Q: What does r²SCAN+rVV10 give for hexagonal Laves phase NbFe2?
A: The formation energy per atom is 0.0 eV atom⁻¹.
Experimentally, it has a formation enthalpy of -40.8 kJ/mol (C14 Laves (MgZn2 type), drop solution calorimetry).

Task: estimate the r2SCAN meta-GGA result for Cu2C3S3 (P-1, No. 2).
Answer: formation energy per atom 0.0 eV atom⁻¹

Task: estimate the r2SCAN meta-GGA result for LiFeAu2Al2 (P-3m1, No. 164).
Answer: formation energy per atom -0.4 eV atom⁻¹

Task: estimate the r²SCAN+rVV10 result for Na2HgGe (Cmcm).
Answer: formation energy per atom -0.2 eV atom⁻¹

Task: estimate the r²SCAN+rVV10 result for TiTa2O7 (Imma, No. 74).
Answer: formation energy per atom -3.2 eV atom⁻¹

Task: estimate the r2SCAN meta-GGA result for Nb5Si2 (Fmmm, No. 69).
Answer: formation energy per atom -0.5 eV atom⁻¹

Q: What does r²SCAN+U give for MgFe4V2O12 (Cm, No. 8)?
A: The formation energy per atom is -2.0 eV atom⁻¹.

Task: estimate the r²SCAN+rVV10 result for W3S7 (R-3m, No. 166).
Answer: formation energy per atom -0.5 eV atom⁻¹

Task: estimate the r2SCAN meta-GGA result for AlGe (Pmma).
Answer: formation energy per atom 0.0 eV atom⁻¹

Q: What does r2SCAN meta-GGA give for Zn2InO4 (P-1, No. 2)?
A: The formation energy per atom is -1.5 eV atom⁻¹.

Q: What does r2SCAN meta-GGA give for LiSc2VN4 (C2/m, No. 12) (nonmagnetic calculation)?
A: The formation energy per atom is -1.4 eV atom⁻¹.

Task: estimate the r²SCAN+rVV10 result for GeS2 (Pnma, No. 62).
Answer: formation energy per atom -0.4 eV atom⁻¹
When GeS2 (phase not stated) is measured, the formation enthalpy is -125.4 kJ/mol (298 K).

Task: estimate the r²SCAN+rVV10 result for Cu2Hg2SnSe5 (C2, No. 5).
Answer: formation energy per atom -0.3 eV atom⁻¹

Q: What does r²SCAN+rVV10 give for Mn3AlAs3 (P42/mnm)?
A: The formation energy per atom is -0.4 eV atom⁻¹.

Task: estimate the r2SCAN meta-GGA result for Y2CrO6 (C2/c).
Answer: formation energy per atom -3.0 eV atom⁻¹

Q: What does r²SCAN+rVV10 give for CoGa2VTe6 (R-3m, No. 166)?
A: The formation energy per atom is -0.3 eV atom⁻¹.

Task: estimate the r2SCAN meta-GGA result for LaY2H6 (I4/mmm, No. 139).
Answer: formation energy per atom -0.8 eV atom⁻¹

Task: estimate the r²SCAN+U result for Cu15Fe3Sc16AlTiO38N (P3, No. 143).
Answer: formation energy per atom -2.6 eV atom⁻¹

Q: What does r2SCAN meta-GGA give for CaTh2Sc (P4/mmm, No. 123)?
A: The formation energy per atom is 0.1 eV atom⁻¹.

Task: estimate the r²SCAN+rVV10 result for Ag2S2O5 (Imm2, No. 44).
Answer: formation energy per atom -0.8 eV atom⁻¹

Q: What does r2SCAN meta-GGA give for K3SrF5 (P4/nmm, No. 129)?
A: The formation energy per atom is -3.3 eV atom⁻¹.

Task: estimate the r²SCAN+rVV10 result for TiCoNi2Sb4 (P3m1).
Answer: formation energy per atom -0.3 eV atom⁻¹

Task: estimate the r2SCAN meta-GGA result for BaLaNbO5 (Pna21).
Answer: formation energy per atom -3.3 eV atom⁻¹

Task: estimate the r2SCAN meta-GGA result for ZrRuO4 (I4_1md, No. 109).
Answer: formation energy per atom -2.3 eV atom⁻¹